First-principles data

With PBEsol, we obtain for Ge_Ga in CdZnGa₄O₈ in F4̄3m (1/8 substitution) a substitution energy E_sub of 1.66 eV. Measurements on NbNi3 (Pmmn) find a formation enthalpy of -130 kJ/mol (give or take 0.049, by calorimetry). With PBE, we obtain for D0a NbNi₃ a formation enthalpy of -0.32 eV/atom. With HSE06, we obtain for a (001) film of ZnSnSb2 (about 14 Å thick, with As for the outermost Sb) a WF of 5.20 eV. With r2SCAN, we obtain for Mg₂LaNi in Cmcm an average DOS within approximately ±0.2 eV of the Fermi level of 0.551 states/eV per atom. Calculations on As_Te in BiSbSe₂Te in R3m (1/7 substitution) with r2SCAN+D3(BJ) yield a lattice parameter a of 4.143 Å, a lattice parameter c of 29.66 Å, an average distance from the dopant site to its 3 nearest neighbors of 2.718 Å and a relative change in volume per atom of -1.601 %. Calculations on the (0001) surface of β-Sn3N4 in P63/m (8.6 Å film) with PBE yield a surface energy of 1.43 J m-2. As measured, bulk LiI (Fm-3m) has a band gap of 5.9 eV. With PBEsol, we obtain for the (110) face of cubic lithium iodide (8.5 Å thin film) a theoretical energy band gap of 3.72 eV. Calculations on NaYSe₂ in R3̄m with HSE06@PBE yield a theoretical energy band gap of 2.83 eV. Calculations on sodium tantalate in R3c with LDA (remark: doubtful) yield a mean NN distance of 2.021 Å. Calculations on Au₃CuSn₄ in P3̄m1 with MACE-MPA-0 (machine-learned potential) yield an arithmetic mean of the Voigt and Reuss shear moduli of 16.85 GPa, a Hill-averaged Young's modulus of 46.86 GPa, a c11 of 89.68 GPa, a c12 of 67.63 GPa, a c13 of 53.21 GPa and a c33 of 114.8 GPa. With revPBE, we obtain for a freestanding sheet of NbMoS₄ in Cm (1 layer thick) an average DOS within approximately ±0.2 eV of the Fermi level of 0.519 states/eV per atom. Calculations on neutral Se_S (site 3 of 3) in MgZnSSe in P3m1 (48-atom cell, μi = μi(pure element)) with MACE-MPA-0 (machine-learned potential) yield a defect formation energy of 0.08 eV. When MoS2 (P63/mmc) is measured, the electron affinity is 4 eV. Calculations on a freestanding sheet of 3R-molybdenum disulfide in R3m (3-layer-thick film) with r2SCAN (remark: doubtful) yield an EA of 4.38 eV. Calculations on the (110) face of cubic rubidium selenide (23.0 Å thin film) with r2SCAN yield a surface energy of 0.24 J m-2. Calculations on a freestanding sheet of 3R-molybdenum diselenide in R3m (2-layer-thick film) with LDA (remark: doubtful) yield an electron effective mass of 0.57 m₀. With PBE0@PBE, we obtain for the (11-20) surface of CdZnTe2 in R3m (4.4 Å film) a theoretical lowest direct bandgap of 3.643 eV. Calculations on the (112̄0) face of hexagonal molybdenum phosphide (4.8 Å thin film) with PBEsol yield a WF of 4.79 eV. With rVV10, we obtain for InGaSe₂ in Pm a theoretical lowest direct bandgap of 0.269 eV. With r2SCAN, we obtain for Ga substituting for Si (site 1 of 2) in 4H-SiC in P63mc (1 in 16) (remark: doubtful) an average distance from the dopant site to its 4 nearest neighbors of 1.995 Å. Calculations on neutral Nᵢ in Ge₂SiN₄ in Cc (28-atom host supercell) with PBE yield a maximum host-atom displacement of 0.903 Å. With PBEsol+U, we obtain for neutral V_Zn in zinc chromite in I4₁/amd (28-atom host supercell) a total spin moment ms of the cell of 0.000 Bohr magnetons and a largest atomic spin magnetic moment of 2.771 Bohr magnetons. With PBE, we obtain for the (110) face of Fe₂CoPd in P4/mmm (7.8 Å thin film) (remark: doubtful) a near-EF spin polarization of -56.26 %. Calculations on a (001) thin film of Sr₂FeO₄ (thickness t ≈ 12 Å (ordered-cell indices)) with PBE yield a WF of 2.48 eV. Calculations on the (100) face of matlockite-type BaFI in P4/nmm (6.9 Å thin film) with HSE06@PBE yield an EA of 1.36 eV. With HSE06, we obtain for a freestanding sheet of Si₂GeP₃ a theoretical energy band gap of 2.52 eV. Calculations on the (0001) face of Pt₂Al₃ in P3̄m1 (15.7 Å thin film) with PBEsol yield a theoretical energy band gap of 0.00 eV. Calculations on LuVS₆ in Pm with vdW-DF-C09 yield a formation enthalpy of -1.12 eV/atom. With PET-OMat-S (machine-learned potential), we obtain for ZrGeSi₄N₈ in Pm (remark: doubtful: the cell and its end members may not have kept one structure) an E_mix (ref. GeSi₂N₄ and ZrSi₂N₄, both P21/m) of 40.94 meV per atom. Calculations on the (112̄0) face of YAuZn₄ in P6/mmm (8.8 Å thin film) with r2SCAN+rVV10 (remark: doubtful) yield an average DOS within approximately ±0.2 eV of the Fermi level of 0.554 states/eV per atom. Calculations on neutral V_Si (site 5 of 7) in Si₇C in C2/m (32-atom simulation cell, Si-rich chemical potentials) with optB88-vdW (remark: doubtful: it includes the strain energy of another functional's geometry) yield a defect formation energy of 1.60 eV. With PBEsol, we obtain for TaRuCo₂ in P4/mmm an average DOS within approximately ±0.4 eV of the Fermi level of 1.057 states/eV per atom. With PBE, we obtain for the (010) face of Ga₃P₂Sb in Imm2 (12.2 Å thin film) a surface energy of 0.72 J m-2.